| Formula | Space group | Case | Functional | Remark | Result | expt. |
|---|---|---|---|---|---|---|
| tetragonal Bi2Pt2ScY | #115 | Sb_{Bi} (site 2 of 2), 1 out of 8 | r²SCAN | - | lattice parameter a 4.654 Å; cell length c 6.584 Å; ⟨d⟩ from the doped site to its 4 NNs 2.744 Å; volume change per atom -0.737 % | - |
| Pb3SeTe2 | I4/mmm | (110) surface, 9.5 Å film | AM05 | - | EA 3.70 eV | - |
| rhombohedral C2TaTi | #166 | N_{i}^{×}, 28-atom simulation cell | PBEsol | - | maximum host-atom displacement Δr_max 0.166 Å | - |
| AgAuSn | I4mm | (100) surface, 3.7 Å film | PBEsol | doubtful | N(E) within ~0.2 eV of EF 0.604 states/eV per atom | - |
| Sn4Se3STe4 | - | sheet | PBE | - | WF 5.21 eV | - |
| orthorhombic MnNi2P2Sc | #26 | - | PET-OMat-S (machine-learned potential) | - | E_f -0.84 eV per atom | - |
| γ-ClCu | - | (110) surface, t_film = 16.9 Å | PBEsol | - | valence band maximum below the vacuum level 5.42 eV | - |
| AsGa | - | (110) surface, t_film = 6.1 Å | PBE | - | EA 4.66 eV | electron affinity 4.07 eV (single crystal, (110) face, photoelectric threshold minus gap) |
| InGaZnO4 | R3m | - | LDA | - | V/N 11.3 A^3/atom | - |
| rhombohedral Mg | #166 | (10-11) surface, t_film = 11.0 Å | PBE | - | WF 3.62 eV | Mg (P63/mmc): work function 3.68 eV (polycrystal, photoelectric) |
| Ir3RuRh6Ni2Al12 | Fmm2 | - | optB86b-vdW | - | calculated band-gap energy 0.00 eV | - |
| monoclinic Ir3Ni3Pd2Si8 | #8 | - | r²SCAN | - | N(E) within ~0.4 eV of EF 0.261 states/eV per atom; mixing enthalpy with respect to Pm PdNi3Si4 and Pm PdIr3Si4 -8.551 meV atom⁻¹ | - |
| trigonal MoS7SeW3 | #156 | Sb_{S} (site 3 of 7), 4.76% Sb doping | PBE+D3(BJ) | - | calculated largest eigenvalue gap in the neighborhood of the Fermi level 0.353 eV; calculated HOMO-LUMO gap 0.000 eV | - |
| HgZnSSe | P3m1 | (11-20) surface, 4.1 Å film | r²SCAN | - | surface energy γ 0.23 J/m2 | - |
| orthorhombic Cu2GeSe3 | #44 | (100) surface, t_film = 4.0 Å | r²SCAN | - | EA 4.18 eV | - |
| trigonal HfSeTe | #156 | nanosheet, 1L | LDA | doubtful | WF 5.08 eV | - |
| tetragonal CoNiSiSn | #99 | - | PBEsol | - | mean Fermi speed 3.402 10⁵ m/s | - |
| TiRh | R-3m | (11-20) surface, 5.9 Å film | AM05 | - | N(E) within ~0.2 eV of EF 1.044 states/eV per atom | - |
| rhombohedral AsGaPTl | #160 | H_{i}^{×}, 28-atom cell, chemical potentials of the pure elements | PBEsol | - | defect formation energy 1.01 eV | - |
| Bi2Sb4Se6Te3 | C2/m | sheet, 2 layers | LDA | - | valence band maximum below the vacuum level 5.31 eV | - |
| rhombohedral GeSb2SeTe3 | #160 | - | PBE | - | calculated direct band gap 0.307 eV | - |
| Rh3Si2 | - | (0001)-cut slab, ca. 10 Å thick, outermost rhodium exchanged for platinum | PBEsol | - | N(E) within ~0.2 eV of EF 0.277 states/eV per atom | - |
| C54 TiSi2 | Fddd | (010) surface, 8.2 Å film | PBEsol | - | nearest-neighbor distance averaged over all atoms 2.496 Å; film thickness (nucleus to nucleus) 7.099 Å; smallest interatomic separation 2.485 Å | - |
| CuInS2 | P63/mmc | neutral In interstitial, 32-atom cell, from the pure elements | PET-OMat-S (machine-learned potential) | - | defect formation energy 0.27 eV | - |
| hexagonal SSeW | #187 | Cr_{W} (next to 6 Se), 1 out of 12 | PBEsol | doubtful | calculated largest eigenvalue gap in the neighborhood of the Fermi level 0.384 eV; calculated HOMO-LUMO gap 0.384 eV | SSeW (P3m1): optical gap 1.89 eV (film, 1 layer, 4 K, reflectance contrast and photoluminescence) |
| rhombohedral MoS2 | - | nanosheet, 3-layer stack | LDA | doubtful | valence band maximum below the vacuum level 5.37 eV | MoS2 (2H monolayer, P63/mmc): ionisation energy 6.02 eV (monolayer, UPS) |
| tetragonal HfO4W | #119 | (100) surface, t_film = 4.0 Å | PBE | - | nearest-neighbor distance averaged over all atoms 1.930 Å; film thickness (nucleus to nucleus) 2.878 Å; smallest interatomic separation 1.809 Å | - |
| rhombohedral AuNa3S2 | #167 | Li_{i}^{×}, 24-atom cell, chemical potentials of the pure elements | PBE | doubtful: it includes the strain energy of another functional's geometry | defect formation energy 0.88 eV | - |
| Ba3ZrHf2O9 | P4/mmm | Nb substituting for Hf, 1 in 4 | PBEsol | doubtful | energy of substitution 2.79 eV | - |
| PdSe2 | Pa-3 | Te substituting for Se, 1 in 16 | PBE | - | lattice parameter a 6.297 Å; ⟨d⟩ from the doped site to its 4 NNs 2.668 Å; volume change per atom 1.415 % | - |
| BiSbSeTe2 | C2/m | sheet, 1 layer | PBE+D3(BJ) | - | nearest-neighbor distance averaged over all atoms 2.984 Å; thickness excluding van der Waals radii 7.193 Å; lattice parameter a 4.215 Å; cell parameter along the b axis 7.314 Å | - |
| TiO2 | Pnma | (001) surface, 18.1 Å film | PBE | doubtful: it includes the strain energy of another functional's geometry | surface energy γ 0.64 J/m2 | TiO2 (rutile, P42/mnm): mean surface energy 2.2 J/m² (anhydrous surface) |